{"formula": "Na2HfI6", "case": "isolated sheet", "xc": "DFT-HSE06", "calculated width of the largest electronic gap close to EF [eV]": 3.407, "calculated energy separation between the highest filled and lowest empty states [eV]": 3.407}
{"formula": "monoclinic zirconium molybdate", "sg": "C2/c, no. 15", "xc": "M06-SX", "calculated width of the largest electronic gap close to EF [eV]": 4.975, "calculated energy separation between the highest filled and lowest empty states [eV]": 4.975}
{"formula": "MnBiNbO5", "sg": "P1, no. 1", "xc": "DFT-r2SCAN", "calculated width of the largest electronic gap close to EF [eV]": 2.287, "calculated energy separation between the highest filled and lowest empty states [eV]": 2.287}
{"formula": "BaCuP2O7", "sg": "P-1, no. 2", "case": "neutral V_O (site 2 of 7), 44-atom supercell", "xc": "DD-r2SCANH", "calculated width of the largest electronic gap close to EF [eV]": 4.274, "calculated energy separation between the highest filled and lowest empty states [eV]": 4.274, "total spin moment per cell [μB]": 4, "largest single-site spin moment (m_max) [μB]": 0.845}
{"formula": "MgCdZn2O4", "sg": "I-4, no. 82", "xc": "HSE12s", "calculated width of the largest electronic gap close to EF [eV]": 2.839, "calculated energy separation between the highest filled and lowest empty states [eV]": 2.839}
{"formula": "orthorhombic BeSiN2", "sg": "Pna21", "case": "Zn substituting for Si, 1 in 8", "xc": "HISS", "calculated width of the largest electronic gap close to EF [eV]": 4.888, "calculated energy separation between the highest filled and lowest empty states [eV]": 1.598, "total spin moment per cell [μB]": 2, "largest single-site spin moment (m_max) [μB]": 0.495}
{"formula": "M-yttrium tantalate", "sg": "C2/c, no. 15", "case": "Sn_Ta, 1 out of 4", "xc": "DD-r2SCANH", "remark": "doubtful: the k-mesh, or the interpolation on it, may be too coarse", "calculated width of the largest electronic gap close to EF [eV]": 4.823, "measured": "undoped YTaO4 (C2/c): band gap 5.0 eV (transmittance)"}
{"formula": "K2NaCrF6", "sg": "Fm-3m, no. 225", "case": "Co_Cr, 1 out of 4", "xc": "DFT-HSE06", "remark": "doubtful: the run may have ended in a false, metastable or unconverged electronic or spin state", "calculated width of the largest electronic gap close to EF [eV]": 3.393, "calculated energy separation between the highest filled and lowest empty states [eV]": 3.393, "total spin moment per cell [μB]": 9, "largest single-site spin moment (m_max) [μB]": 2.852}
{"formula": "GeS2", "sg": "I-42d", "xc": "DD-r2SCANH", "calculated width of the largest electronic gap close to EF [eV]": 4.208, "calculated energy separation between the highest filled and lowest empty states [eV]": 4.208, "measured": "GeS2 (phase not stated): band gap 3.4 eV"}
{"formula": "B20 RuGe", "sg": "P213, no. 198", "case": "Be_Ru, 12.5% Be doping", "xc": "HISS+SOC", "calculated width of the largest electronic gap close to EF [eV]": 0.546, "calculated energy separation between the highest filled and lowest empty states [eV]": 0.546, "measured": "undoped RuGe (B20 cubic, P213): band gap 0.15 eV (ceramic, electrical resistivity)"}
{"formula": "ordered inverse spinel magnesium orthotitanate", "xc": "DFT-HSE06", "calculated width of the largest electronic gap close to EF [eV]": 5.180, "calculated energy separation between the highest filled and lowest empty states [eV]": 5.180}
{"formula": "ScZn3InO6", "sg": "R3m, no. 160", "case": "Cd_In, 1 out of 4", "xc": "DFT-r2SCAN", "calculated width of the largest electronic gap close to EF [eV]": 1.765, "calculated energy separation between the highest filled and lowest empty states [eV]": 0.000}
{"formula": "iron trigallide", "sg": "P42/mnm, no. 136", "xc": "PBEsol0", "calculated width of the largest electronic gap close to EF [eV]": 1.538, "calculated energy separation between the highest filled and lowest empty states [eV]": 1.538}
{"formula": "Cs2GeCl5Br", "sg": "I4mm, no. 107", "case": "I_Br, 1 out of 4", "xc": "MS-B86bl", "calculated width of the largest electronic gap close to EF [eV]": 2.985, "calculated energy separation between the highest filled and lowest empty states [eV]": 1.945}
{"formula": "LaMnSbO6", "sg": "P312, no. 149", "case": "neutral Cu_i, 27-atom supercell", "xc": "TASK", "remark": "doubtful", "calculated width of the largest electronic gap close to EF [eV]": 0.686}
{"formula": "K2SiP2", "sg": "Ibam, no. 72", "xc": "DFT-HSE06", "calculated width of the largest electronic gap close to EF [eV]": 1.986, "calculated energy separation between the highest filled and lowest empty states [eV]": 1.986}
{"formula": "B4PAs2Sb", "sg": "R3m, no. 160", "case": "Ge_B (next to 4 As), 1 out of 16", "xc": "r2SCAN+rVV10", "calculated width of the largest electronic gap close to EF [eV]": 0.219, "calculated energy separation between the highest filled and lowest empty states [eV]": 0.000}
{"formula": "RbLaS2", "sg": "R-3m, no. 166", "xc": "DFT-HSE06", "calculated width of the largest electronic gap close to EF [eV]": 3.514, "calculated energy separation between the highest filled and lowest empty states [eV]": 3.514, "measured": "RbLaS2 (R-3m): band gap 3.84 eV (doped, band edge in photoluminescence excitation)"}
{"formula": "Cs2Te3", "sg": "Immm", "case": "neutral Cs interstitial, 35-atom cell", "xc": "DFT-HSE06", "calculated width of the largest electronic gap close to EF [eV]": 0.983, "calculated energy separation between the highest filled and lowest empty states [eV]": 0.000}
{"formula": "HNiOCl", "sg": "Cm, no. 8", "case": "Pd_Ni, 1 out of 9", "xc": "LDA+U", "remark": "doubtful", "calculated width of the largest electronic gap close to EF [eV]": 1.031}
{"formula": "Sr4Hf3ZrO12", "sg": "P-1, no. 2", "case": "Y_Sr (site 2 of 2), 1 out of 8", "xc": "DFT-r2SCAN", "calculated width of the largest electronic gap close to EF [eV]": 4.745, "calculated energy separation between the highest filled and lowest empty states [eV]": 0.000}
{"formula": "Cd3S2Te", "sg": "Fdd2, no. 43", "case": "Se_S (site 3 of 3), 1 out of 8", "xc": "DFT-HSE06", "calculated width of the largest electronic gap close to EF [eV]": 1.623, "calculated energy separation between the highest filled and lowest empty states [eV]": 1.623}
{"formula": "AgVF6", "sg": "R-3, no. 148", "case": "Au_Ag, 1 out of 4", "xc": "HSEsol", "calculated width of the largest electronic gap close to EF [eV]": 1.922, "calculated energy separation between the highest filled and lowest empty states [eV]": 1.922}
{"formula": "Hf3ZrO8", "sg": "Pmm2, no. 25", "case": "neutral Zr_i, 24-atom supercell", "xc": "HSE06@PBE", "calculated width of the largest electronic gap close to EF [eV]": 3.517, "calculated energy separation between the highest filled and lowest empty states [eV]": 1.641}
{"formula": "Hg2GeTe4", "sg": "I-4, no. 82", "case": "Al_Hg (site 2 of 2), 1 out of 10", "xc": "DFT-HSE06", "calculated width of the largest electronic gap close to EF [eV]": 0.769, "calculated energy separation between the highest filled and lowest empty states [eV]": 0.000, "measured": "undoped Hg2GeTe4 (I-4): band gap 0.4 eV (polycrystal, Goldsmid-Sharp estimate from the measured Seebeck maximum)"}
{"formula": "Ga7P6As", "sg": "R3", "case": "N substituting for P (site 1 of 2), 1 in 12", "xc": "DFT-HSE06", "calculated width of the largest electronic gap close to EF [eV]": 1.846, "calculated energy separation between the highest filled and lowest empty states [eV]": 1.846}
{"formula": "TiSn4S10", "sg": "P-3m1, no. 164", "xc": "r2SCAN+rVV10", "calculated width of the largest electronic gap close to EF [eV]": 0.756, "calculated energy separation between the highest filled and lowest empty states [eV]": 0.756}
{"formula": "calcium tungsten oxide", "sg": "C2/c, no. 15", "xc": "r2SCAN+rVV10", "calculated width of the largest electronic gap close to EF [eV]": 4.577, "calculated energy separation between the highest filled and lowest empty states [eV]": 4.577}
{"formula": "BaCu2Sb2Se6", "sg": "P-1, no. 2", "case": "Br_Se (next to 1 Cu and 2 Sb), 1 out of 18", "xc": "DFT-HSE06", "calculated width of the largest electronic gap close to EF [eV]": 0.654, "calculated energy separation between the highest filled and lowest empty states [eV]": 0.000}
{"formula": "boron monoselenide", "case": "Si_B in a sheet, 1 out of 32", "xc": "HSE03", "calculated width of the largest electronic gap close to EF [eV]": 2.876, "total spin moment per cell [μB]": 1, "largest single-site spin moment (m_max) [μB]": 0.057}
{"formula": "CuBiSeTe", "case": "isolated sheet", "xc": "DFT-PBEsol", "calculated width of the largest electronic gap close to EF [eV]": 0.312, "calculated energy separation between the highest filled and lowest empty states [eV]": 0.312}
{"formula": "GaAl2N3", "sg": "P4/nmm", "xc": "DFT-HSE06", "calculated width of the largest electronic gap close to EF [eV]": 3.839, "calculated energy separation between the highest filled and lowest empty states [eV]": 3.839, "measured": "GaAl2N3 (alloy, P63mc): band gap 4.87 eV (film, optical transmittance and reflectance)"}